wurtzite gallium arsenide (space group No. 186)
functional: PET-MAD-S 1.6+D3(BJ) (machine-learned potential)
formation energy per atom: -0.43 eV atom⁻¹
expt.: GaAs (F-43m): formation enthalpy -17 kcal/mol, or -0.369 eV/atom (298 K)

RuCo2Si6 (space group No. 164), under an applied pressure of 5 GPa
functional: LDA
D(E) averaged from about 0.2 eV below to about 0.2 eV above EF: 0.356 states/eV per atom

ordered W0.5Mo0.5O3 (space group No. 4)
functional: PBE
remark: doubtful
CBM effective mass: 0.47 m_0

Ti2MoCu3 (space group No. 156)
functional: EAM (force field)
remark: doubtful: it relaxed to a cell whose proportions differ from the given one's by over 8%
elastic constant C44: 33.96 GPa

As2Se3 (arsenic triselenide) (space group No. 12)
functional: HSE06
computed energy band gap: 0.96 eV
expt.: As2Se3 (amorphous): optical gap 1.8 eV (approximate)

BaMnPAs (space group I4/mmm), +1.6% biaxial strain in the (110) plane, other dimensions held
functional: PBEsol
largest atomic spin magnetic moment: 2.943 Bohr magnetons
mean in-plane stress (negative in compression): 2.224 GPa

Ge3C2 (space group No. 44)
functional: LDA
mean atomic volume: 13.4 Å3/atom

ordered Hf0.8Ti0.2N (space group No. 139)
functional: PET-MAD-S 1.6 (machine-learned potential)
B0: 230 GPa

ordered Sn0.5Ge0.5O2 (space group No. 31)
functional: HSE06@PBE
computed energy band gap: 2.37 eV

CdZnSeTe (space group P3m1)
functional: Stillinger-Weber (force field)
mean atomic volume: 27.8 Å3/atom

ordered W0.5Mo0.5Te2 (space group No. 187), under an applied pressure of 4.5 GPa
functional: rev-vdW-DF2
computed energy band gap: 0.51 eV

hcp aluminum
functional: revPBE
mean atomic volume: 16.6 Å3/atom
expt.: Al (Fm-3m): volume 16.41 Å³/atom (diffraction)

HfTaNbC3 (space group No. 164), P-3m1 configuration, 0% heteroatomic pairs
functional: PBE
mean atomic volume: 11.7 Å3/atom

CsCoTlF6 (space group No. 74)
functional: PBE+U
lattice constant a: 7.655 Å
length of lattice vector b: 8.078 Å
lattice constant c: 11.00 Å

KLaTe2 (space group No. 166), under uniaxial strain of -3% in the [1-100] direction, other dimensions fixed
functional: PBEsol
tension-positive uniaxial stress: -1.703 GPa

ZnSnO3 (space group C2/m), -1% uniaxial strain along [010]
functional: PBE
remark: doubtful
direction-averaged hole mass mh (harmonic mean): 2.893 m_0

CuIn2Te4 (space group No. 82), ε_biax = +2% in the (100) plane, all other strains zero
functional: MACE-MPA-0 (machine-learned potential)
strain energy: 3.804 meV atom⁻¹
mean in-plane stress (negative in compression): 0.856 GPa

Ti2MnFe (space group No. 123)
functional: PET-OMat-S (machine-learned potential)
remark: without LO-TO splitting
ω_max(Γ): 335 cm-1

ZnCuO2 (space group No. 99)
functional: rev-vdW-DF2
mean atomic volume: 12.6 Å3/atom

Pb2ZrGeN4 (space group No. 8), under an applied pressure of 20 GPa
functional: PBEsol
mean atomic volume: 13.7 Å3/atom

CsCuI3 (space group No. 194)
functional: PBE
D(E) averaged from about 0.2 eV below to about 0.2 eV above EF: 0.979 states/eV per atom

HfMoZr2Te8, 2D sheet
functional: AM05
work function: 4.61 eV

AuCu3Sn4 (space group No. 10)
functional: LDA
remark: doubtful: it includes the strain energy of another functional's geometry
formation energy per atom: -0.11 eV atom⁻¹

ordered Sn0.5Si0.5O2 (space group No. 9)
functional: MACE-MPA-0 (machine-learned potential)
lowest Γ-point phonon frequency excluding acoustic modes (imaginary reported as negative): 47.87 cm-1

α-quartz germanium dioxide
functional: RPBE
remark: doubtful: it includes the strain energy of another functional's geometry
formation energy per atom: -1.44 eV atom⁻¹
expt.: formation enthalpy -131.7 kcal/mol (quartz type)

YAlGa (space group Cmcm)
functional: SevenNet-l3i5 (machine-learned potential)
mean atomic volume: 20.9 Å3/atom

CuBiSbCl (space group P3m1)
functional: LDA
remark: without LO-TO splitting
ω_max(Γ): 212 cm-1

Sb4Se3Te3, sheet
functional: PBE+D3(BJ)
CBM effective mass: 0.12 m_0

MnFe2 (space group No. 164), -3% (0001) biaxial strain
functional: r2SCAN
net magnetization: 1.89 μB per atom

NaNb4O5F (space group No. 123)
functional: SCAN
D(E) averaged from about 0.4 eV below to about 0.4 eV above EF: 0.200 states/eV per atom

2H delafossite YCuO2, under an applied pressure of 12 GPa
functional: PBE
lattice constant a: 3.421 Å
lattice constant c: 11.30 Å
density: 5.351 g cm⁻³
⟨dNN⟩: 1.903 Å
smallest first-neighbour distance of oxygen: 1.795 Å
longest center-to-vertex distance in the O coordination polyhedron: 1.795 Å
expt.: YCuO2 (P63/mmc) at ambient pressure: a = 3.522, c = 11.42 Å (powder)

ZrNbTi2Si4 (space group No. 47)
functional: PET-OMat-S (machine-learned potential)
formation energy per atom: -0.47 eV atom⁻¹